We ran r²SCAN on double perovskite strontium magnesium tungstate in I4/m (+1% equibiaxial strain in (001)) and found that its strain energy per atom is 1.905 meV/atom and its average in-plane stress (tensile positive) is 2.427 GPa. When SnW2MoS8 in P3m1 is calculated with GFN1-xTB (tight binding) (remark: doubtful: it relaxed to a cell whose proportions differ from the given one's by over 8%), the theoretical electronic band gap is 0.3 eV. We ran GGA-PBEsol on Zn2SSe in P3m1 (uniaxial strain ∥ [11-20]: +4.5%) and found that its theoretical minimum vertical band gap is 1.136 eV. When Mo2MnFe in P4/mmm is calculated with MACE-MPA-0 (machine-learned potential), the Hill-averaged shear modulus G_H is 55.20 GPa, the VRH-averaged elastic modulus E is 151.2 GPa, the c11 is 223.8 GPa, the c12 is 182.5 GPa, the c13 is 170.4 GPa and the c33 is 242.2 GPa. We ran DFT-LDA on VW2CN2 in P3m1 and found that its DOS within ~0.2 eV of E_F is 0.336 states/eV per atom. We ran rigid-ion Morse (force field) on SrCu2O2 in I41/amd (-0.8% equibiaxial strain in (001)) (remark: doubtful: it relaxed to a cell whose proportions differ from the given one's by over 8%) and found that its cell volume per atom is 13 Å³ per atom. We ran DFT-LDA on Ge11Sn3 in Cm and found that its DOS within ~0.4 eV of E_F is 0.059 states/eV per atom. We ran rSCAN on elemental gallium-I (+2.4% equibiaxial strain in (100)) and found that its theoretical electronic band gap is 0.0 eV. Experiment gives unstrained Ga (Cmce) a band gap of 0 eV (a metal, no gap). We ran GGA-PBEsol on dhcp gold (uniaxial strain ∥ [0001]: +0.75%) and found that its cell volume per atom is 17 Å³ per atom. In the lab, unstrained Au (Fm-3m) shows a volume of 16.96 Å³/atom (diffraction). We ran GGA-PBE on Ti3V5C4 in P3m1 and found that its cell volume per atom is 12 Å³ per atom. We ran RPBE on vacancy-ordered double perovskite rubidium hexabromostannate(IV) in Fm-3m (+1% equibiaxial strain in (110)) and found that its electron effective mass is 0.59 m_e. We ran DFT-LDA on HfZrTi4N6 in C2/m and found that its DOS within ~0.4 eV of E_F is 0.403 states/eV per atom.